Computed values

compound & symmetry & case & observed & method & volume per atom [Å^3/atom] \\
\hline
triclinic C12H16Cl2AuN4O2 & P-1 & at 8 GPa & - & rVV10 & 8 \\
rhombohedral Pb3Si4C2Ge5 & R3m & - & - & DFT-LDA & 22 \\
Ba2SrWO6 & C2/m & - & - & DFT-LDA & 15 \\
Cr2VNb2N5 & P-1 & C2/m order & - & GGA-PBEsol & 9 \\
tetragonal TiNbV2N4 & P4/mmm & +1% biaxial strain in the (110) plane & - & GFN1-xTB (tight binding) & 8 \\
tetragonal Sc2PdPt & P4/mmm & - & - & r²SCAN & 18 \\
orthorhombic TaNbFe & Fmmm & - & - & HSEsol & 15 \\
C2H2N2O & Pnma & at 4 GPa & - & PBEsol+D4 & 9 \\
monoclinic PbCdSe2 & C2/m & - & - & PET-MAD-S 1.6 (machine-learned potential) & 26 \\
L12 Au3Cu & - & - & volume 15.58 Å³/atom (diffraction) & PET-OMat-S (machine-learned potential) & 16 \\
tetragonal GeBi2Se4 & I-4m2 & - & - & DFT-LDA & 26 \\
tetragonal Fe2Ir4GaAl & P4/mmm & - & - & DFT-LDA & 13 \\
monoclinic Fe2Pd2Ni3 & C2/m & - & - & GGA-PBEsol & 12 \\
orthorhombic Sn2GeSi5 & Imm2 & - & - & r²SCAN & 24 \\
Mo6RhPd & Pm-3 & - & - & HSE & 15 \\
orthorhombic HfVMo2N2 & Amm2 & - & - & HISS & 12 \\
monoclinic AsNS2F6 & C2/m & at 4 GPa & - & rev-vdW-DF2 & 13 \\
tetragonal CuAuAl2Se4 & I-4 & - & - & GGA-PBEsol & 22 \\
rhombohedral NiPbH6 & R-3m & - & - & optB88-vdW & 9 \\
tetragonal Na2TlNbO4 & I-42m & +2% biaxial strain in the (110) plane & - & GGA-PBEsol & 17 \\
orthorhombic LuScMn4C4 & F222 & - & - & r²SCAN & 11 \\
tetragonal La2PtGa10 & I4/mmm & - & - & MACE-MPA-0 (machine-learned potential) & 20 \\
trigonal TiV3In2Ge2 & P3m1 & - & - & r²SCAN+D3(BJ) & 17 \\
tetragonal Sr2Ni3ZnGa4 & P-4m2 & - & - & GGA-PBEsol & 18 \\
Ni2CuAl5 & Imm2 & - & - & SevenNet-l3i5 (machine-learned potential) & 13 \\
triclinic C4Cl4S3 & P-1 & - & volume 21.18 Å³/atom (180 K, diffraction) & r²SCAN+rVV10 & 20 \\
Mg5Hf3 & I4/mmm & - & - & MACE-MPA-0 (machine-learned potential) & 22 \\
tetragonal Ta2CrMo & P4/mmm & - & - & MACE-MPA-0 (machine-learned potential) & 16 \\
Ga5AlAs4Sb2 & P3m1 & -1.2% biaxial strain in the (0001) plane & - & PET-OMat-S (machine-learned potential) & 25 \\
tetragonal Ru2NiCuAl2 & P4mm & -0.5% uniaxial strain along [100] & - & MACE-MPA-0 (machine-learned potential) & 13 \\
trigonal MnS2 & P-3m1 & +3.6% biaxial strain in the (0001) plane & unstrained MnS2 (Pa-3): volume 18.76 Å³/atom (diffraction) & DFT-LDA & 16 \\
Mo15Sn2Se19 & R-3c & -1% biaxial strain in the (0001) plane & - & r²SCAN & 22 \\